First-principles data

crystal & space group & case & method & result & expt. \\
\hline
ordered In$_{0.5}$Ga$_{0.5}$Se & R3m & sheet, 4 layers & r2SCAN & calculated electronic band gap 0.85 eV & - \\
Ca$_{2}$NF & R$\bar{3}$m & (11$\bar{2}$0) face, 7.1 Å film & PBE & average nearest-neighbour interatomic distance 2.293 Å; z$_{max}$ − z$_{min}$ of the slab's atomic positions 5.105 Å; closest atom–atom distance 2.265 Å & - \\
HfTa2Nb2C5 & Cm & (010) surface, 6.7 Å film & PBEsol & surface energy σ 1.77 J m-2 & - \\
SnNa$_{4}$O$_{4}$ & P$\bar{1}$ & neutral $\mathrm{V_{Sn}}$, 36-atom cell & RPBE & net spin magnetisation per cell 4 μB; largest single-site spin moment (m$_{max}$) 0.984 μB & - \\
Ga2AlSb3 & P3m1 & (11-20) surface, 6.6 Å film & r2SCAN & IP 4.92 eV & - \\
rutile VO2 & P42/mnm & (100) surface, 13.6 Å film & revPBE & D(E) averaged from about 0.2 eV below to about 0.2 eV above E$_{F}$ 0.710 states/eV per atom & - \\
ordered Cd$_{0.2}$Hg$_{0.8}$S & I$\bar{4}$m2 & (100) face, 4.2 Å film & PBE & calculated electronic band gap 1.32 eV & - \\
AlGaTaSc & Pmm2 & (110) face, 7.1 Å film & PBE & work function 4.04 eV & - \\
WTaS3Se & P3m1 & neutral S-on-Ta antisite (next to 6 S), 36-atom cell & LDA & D(E) averaged from about 0.4 eV below to about 0.4 eV above E$_{F}$ 0.282 states/eV per atom & - \\
AlGaO$_{3}$ & R3c & - & HSE06@PBE & calculated electronic band gap 5.75 eV & AlGaO3 (alloy, R-3c): band gap 6.45 eV (film, XPS energy-loss onset) \\
SnZrO$_{4}$ & Pmma & - & PBEsol & highest phonon frequency at q = 0 for the cell used in the calculation 932.5 cm⁻¹ & - \\
AgAlSSe & Cc & (010) surface, 8.3 Å film & PBE & IP 5.73 eV & - \\
CuSrBaO$_{3}$ & Imm2 & (010) face, 8.1 Å film & PBEsol & electron affinity 2.74 eV & - \\
Cu3AgCl4 & P-43m & - & PBEsol & hole effective mass m$_{h}$* harmonically averaged over directions 0.650 m_e; enthalpy of mixing ΔH$_{mix}$ from the F$\bar{4}$3m end members CuCl and AgCl 8.365 meV/atom & - \\
CoAg & R-3m & neutral Co vacancy, 32-atom cell & PBEsol & mean outward relaxation of the nearest neighbours around the defect 0.039 Å; maximum host-atom displacement 0.201 Å & - \\
AlBAs2 & R3m & (11-20) surface, 12.8 Å film & LAK & electron affinity 4.41 eV & - \\